Simulation summary

Q: What does PET-MAD-S 1.6 (machine-learned potential) give for Ni3PbS2Sn [R-3m] (biaxially strained by +1% in the (0001) plane)?
A: The average volume per atom is 17.3 Å³ per atom.

Task: estimate the PBEsol result for FeSi-type GeRu (-2% uniaxial deformation along [110]).
Answer: average volume per atom 14.0 Å³ per atom

Q: What does PBEsol give for BaBiNaO6Zr [F-43m] (ε_biax = +1% in the (001) plane, all other strains zero)?
A: The average distance from each atom to its closest neighbor is 2.254 Å, the min. O–1NN distance is 2.066 Å and the first-shell O bond distance (max.) is 2.110 Å.

Task: estimate the PET-OMAD-S (machine-learned potential) result for Hf2N7Ti5 [Immm] (biaxially strained by -3.6% in the (001) plane).
Answer: E_strain 43.91 meV/atom and direction-averaged in-plane stress σ_ip (positive for tension) -20.95 GPa

Q: What does PET-OMAD-S (machine-learned potential) give for AgSbSe2 (silver antimony selenide) [P3m1]?
A: The average volume per atom is 29.0 Å³ per atom.

Q: What does SCAN give for InGa2AlO6 [R3] (+1% uniaxial strain along [1-100], other dimensions held) (remark: doubtful)?
A: The directionally averaged hole effective mass (harmonic mean) is 1.651 m₀.

Task: estimate the PET-OMAD-S (machine-learned potential) result for TaSi5C6 [P3m1].
Answer: shear modulus (VRH average) 98.46 GPa, Hill Young's modulus E_H 255.2 GPa, c11 412.4 GPa, c12 94.40 GPa, c13 104.5 GPa and c33 448.6 GPa

Q: What does PBEsol give for IrCo2Pt [C2/m] (+2% biaxial strain in the (001) plane)?
A: The first-shell Pt bond distance (max.) is 2.699 Å and the strain along the (001) plane normal is -1.500 %.

Q: What does HSE06@PBE give for Cd2ZnSe3 [P3m1] (+1.5% biaxial strain in the (11-20) plane, other dimensions held)?
A: The calculated smallest direct gap is 1.385 eV.
In experiments on unstrained Cd2ZnSe3 (alloy, P63mc), the band gap is 1.99 eV (295 K, photoluminescence).

Q: What does optB88-vdW give for Mo2S8TaW [Imm2] (remark: doubtful: it includes the strain energy of another functional's geometry)?
A: The formation energy per atom is -1.07 eV/atom.

Task: estimate the PBEsol result for F5Mo2 [C2/c] (remark: not the ground state).
Answer: mean distance between the Mo site and its first-shell neighbors 2.060 Å

Q: What does r2SCAN give for K3Mn2O4 [Fddd]?
A: The maximum local spin moment is 4.120 Bohr magnetons.

Q: What does PET-OMAD-S (machine-learned potential) give for Mo2Nb [P-3m1]?
A: The formation energy per atom is -0.07 eV/atom.

Task: estimate the PET-MAD-S 1.6 (machine-learned potential) result for Mg2Cd2HgSe5 [R3m] (remark: without LO-TO splitting).
Answer: highest phonon wavenumber at q = 0 (without LO–TO splitting) 313 1/cm

Task: estimate the TPSS result for LiCrAsBr [P3m1] (on the lattice of LiCrAsI).
Answer: maximum local spin moment 3.139 Bohr magnetons

Task: estimate the MACE-MPA-0 (machine-learned potential) result for MoSiSn [P3212] (biaxially strained by -2% in the (0001) plane).
Answer: E_strain 11.14 meV/atom and direction-averaged in-plane stress σ_ip (positive for tension) -5.928 GPa